1. LuTiB$_4$ [P6/mmm]: DFT-r2SCAN formation energy -0.93 eV per atom
2. Ca$_2$LaN [I4/mmm]: DFT-r2SCAN formation energy -0.64 eV per atom
3. orthorhombic platinum monogermanide: rev-vdW-DF2 formation energy -0.45 eV per atom; vs measured: formation enthalpy -0.4705 eV/atom (direct synthesis calorimetry)
4. ScNiIrSi$_3$ [I4/mmm]: DFT-r2SCAN formation energy -0.78 eV per atom
5. Magnéli phase V$_9$O$_{17}$: r2SCAN+U formation energy -2.48 eV per atom
6. ordered MgSiAs$_{1.5}$P$_{0.5}$ [C2]: DFT-r2SCAN formation energy -0.45 eV per atom
7. Er$_5$Rh$_2$O$_{12}$ [C2/m]: DFT-r2SCAN formation energy -2.93 eV per atom
8. AgRhS$_2$ [R-3m]: r2SCAN+rVV10 formation energy -0.45 eV per atom
9. columbite-type magnesium metavanadate: DFT-r2SCAN formation energy -2.65 eV per atom; vs measured: MgV2O6 (C2/m): formation enthalpy -2208.3 kJ/mol, or -2.5431 eV/atom (298 K)
10. Nd$_5$GeSe$_4$ [I4/m]: DFT-r2SCAN formation energy -1.97 eV per atom
11. LaMoO$_4$ [P2$_1$/c]: DFT-r2SCAN formation energy -2.81 eV per atom
12. perovskite Sc$_3$AlN: DFT-r2SCAN formation energy -1.20 eV per atom
13. Cl₂F₄PtRb₂ [#139]: optB86b-vdW formation energy -1.99 eV per atom
14. Na$_2$Ga$_2$Ge [Cmcm]: DFT-r2SCAN formation energy -0.14 eV per atom
15. Sc$_3$Al$_2$B$_2$ [Cmmm]: DFT-r2SCAN formation energy -0.64 eV per atom
16. rhombohedral zinc germanate: r2SCAN+rVV10 formation energy -1.77 eV per atom
17. scheelite-type thorium germanate: DFT-r2SCAN formation energy -3.01 eV per atom
18. Ba(BF4)F [P21/m]: DFT-r2SCAN formation energy -3.65 eV per atom
19. Mn$_4$FeAl$_5$ [P4/mmm]: DFT-r2SCAN formation energy -0.30 eV per atom
20. TaNb$_4$Sb$_4$ [I4/m]: r2SCAN+rVV10 formation energy -0.37 eV per atom
21. Mg$_3$Se$_2$S [Cc]: DFT-r2SCAN formation energy -1.52 eV per atom
22. Sn$_3$O$_4$ (tritin tetroxide) [P4$_2$/mbc]: DFT-r2SCAN formation energy -1.56 eV per atom
23. MnFe4Ga [P-3m1]: DFT-r2SCAN formation energy -0.06 eV per atom
24. TiMoN$_2$ [P2$_1$/m]: DFT-r2SCAN formation energy -1.11 eV per atom
25. NaCa$_3$RuO$_6$ [R-3c]: DFT-r2SCAN formation energy -2.46 eV per atom
26. AgAsO$_2$ [Pbca]: DFT-r2SCAN formation energy -0.87 eV per atom
27. MnSn$_3$ [P-1]: DFT-r2SCAN formation energy 0.10 eV per atom
28. Sc$_2$V$_3$O$_8$ [C2/m]: DFT-r2SCAN formation energy -3.06 eV per atom
29. Cr$_4$SiSe$_8$ [F-43m]: r2SCAN+U formation energy -0.61 eV per atom
30. In$_5$Te [Cm]: DFT-r2SCAN formation energy -0.09 eV per atom
31. ScPtAl [Pnma]: DFT-r2SCAN formation energy -1.23 eV per atom
32. Mg5Ru [C2/m]: DFT-r2SCAN formation energy -0.01 eV per atom